DFT results

Q: What does SOGGA give for the (110) surface of TiNb (P4/mmm) (14.5 Å film)?
A: The computed band gap is 0.00 eV.

Task: estimate the DFT-PBEsol result for triclinic Y2CuS2Te2O14 (#2) (remark: doubtful).
Answer: hole mass (harmonic mean over directions) 4.062 m_e

Task: estimate the MVS result for the (10-10) surface of PtAu (P63/mmc) (12.1 Å film).
Answer: work function 5.19 eV

Task: estimate the DFT-HSE06 result for the (1 1 0) surface of cubic HgF2 (#225) (9.8 Å thick film).
Answer: surface energy 0.41 J/m2

Task: estimate the DFT-r2SCAN result for the (11-20) surface of trigonal RhCo2Ni (#156) (6.4 Å thick film).
Answer: work function 4.42 eV

Q: What does DFT-HSE06 give for the (100) surface of Ba2Au (I4/mcm) (15.7 Å film) (remark: doubtful: it includes the strain energy of another functional's geometry)?
A: The surface energy is 0.21 J/m2.

Task: estimate the r2SCAN+rVV10 result for monoclinic Rb2NaMnO4 (#11).
Answer: net moment 0.25 μB/atom

Task: estimate the N12-SX result for the (1 1 0) surface of orthorhombic InAlAsSb (#31) (15.0 Å thick film).
Answer: electron affinity 3.50 eV

Q: What does mBEEF give for rhombohedral CaS2C2O6F6 (#148) (remark: doubtful: it includes the strain energy of another functional's geometry)?
A: The energy of formation is -1.94 eV/atom.

Q: What does DFT-r2SCAN give for the (1 0 0) surface of monoclinic Ru2Co3 (#12) (7.2 Å thick film)?
A: The net moment is 1.69 μB/atom.

Q: What does DFT-HSE06 give for the neutral Co vacancy in hexagonal CoCuSn2 (#187) (simulation box of 32 atoms)?
A: The density of states within about 0.4 eV of the Fermi level is 0.434 states/eV per atom.

Task: estimate the DFT (LDA) result for ZrV3Mo2Ge4 (Amm2) (remark: doubtful: it includes the strain energy of another functional's geometry).
Answer: energy of formation -0.27 eV/atom

Task: estimate the BEEF-vdW result for the (11-20) surface of trigonal SrZn2F6 (#162) (10.6 Å thick film).
Answer: ionization energy 8.13 eV

Q: What does DFT-HSE06 give for the (1 1 0) surface of tetragonal Y2ScAg (#123) (7.4 Å thick film)?
A: The work function is 2.95 eV.

Task: estimate the MS0 result for a freestanding sheet of triclinic Re2SSe3 (#2) (3-layer slab).
Answer: ionization energy 5.38 eV

Task: estimate the HSE06+D3 result for a freestanding sheet of rhombohedral ZnS2C2O6F6 (#148) (1 ML).
Answer: mean distance to the nearest neighbour 1.426 Å, height between the outermost atoms 7.789 Å and lattice constant a 4.957 Å

Task: estimate the DFT (LDA) result for the (0 0 1) surface of barite-type TlO4Cl (11.2 Å thick film).
Answer: electron affinity 3.05 eV

Task: estimate the MS2 result for the (1 0 0) surface of monoclinic Ba2CaB2S6 (#12) (14.9 Å thick film).
Answer: ionization energy 4.48 eV

Task: estimate the DFT-r2SCAN result for monoclinic Ga2AlAsTe3 (#8).
Answer: energy of formation -0.44 eV/atom

Task: estimate the DFT-r2SCAN result for hexagonal Rb2NaP (#194).
Answer: energy of formation -0.36 eV/atom

Q: What does r2SCAN+D3(BJ) give for the neutral In vacancy (site 1 of 3) in monoclinic InTe (#12) (In-rich environment, 36 atoms per supercell)?
A: The defect formation energy is 2.69 eV.

Task: estimate the PET-OMat-S (machine-learned potential) result for monoclinic MnPdPt4 (#12) (remark: not the ground state).
Answer: volume 15.2 Å³/atom

Q: What does rev-vdW-DF2 give for neutral antisite W on the Se sublattice (site 3 of 4) in hexagonal Nb2WMoSe8 (#187) (pure-element reservoirs, 36-atom supercell) (remark: doubtful: it includes the strain energy of another functional's geometry)?
A: The defect formation energy is 4.53 eV.

Task: estimate the DFT-HSE06 result for substitutional Br on the S site (next to 2 Cu and 2 Ge) in orthorhombic Cu2GeS3 (#44) (1 in every 15 substituted) (remark: doubtful: it includes the strain energy of another functional's geometry).
Answer: substitution energy 1.09 eV

Q: What does HSE06+D3 give for monoclinic Hf2TiS5Se (#8)?
A: The mean spacing of the layers is 6.021 Å.

Q: What does DSH give for substitutional Cd on the vanadium site in alpha-Zn3V2O8 (1 in every 4 substituted) (remark: doubtful)?
A: The computed widest gap near the Fermi level is 2.825 eV.
As measured, undoped Zn3V2O8 (Cmce) has a band gap of 2.96 eV (powder, UV-vis absorption edge with integrating sphere).

Task: estimate the DFT-r2SCAN result for substitutional Co in bcc V (with 12.5% cobalt).
Answer: density of states within about 0.4 eV of the Fermi level 1.249 states/eV per atom

Q: What does MACE-MPA-0 (machine-learned potential) give for monoclinic In5GaSb6 (#5)?
A: The elastic Debye temperature is 189.2 K.

Q: What does HISS give for a thin (10-11)-oriented layer of SrZn2 (~14 Å thick, outermost Sr replaced by Ba)?
A: The computed band gap is 0.00 eV.

Q: What does r2SCAN+D3(BJ) give for substitutional In on the Cd site (site 3 of 3) in trigonal CdI2 (#164) (1 in every 12 substituted)?
A: The computed widest gap near the Fermi level is 1.398 eV and the computed gap between filled and empty levels is 0.165 eV.
When CdI2 (4-layer polytype, P-3m1) is measured, the band gap is 3.1 eV (film, 150 nm, 295 K, optical absorption).

Q: What does PET-OMat-S (machine-learned potential) give for neutral antisite Pt on the Ni sublattice in orthorhombic CoPt2Ni (#25) (pure-element reservoirs, 32-atom supercell)?
A: The defect formation energy is 0.07 eV.

Q: What does SG4 give for hexagonal Sr2ZnHg2Al (#187)?
A: The energy of formation is -0.37 eV/atom.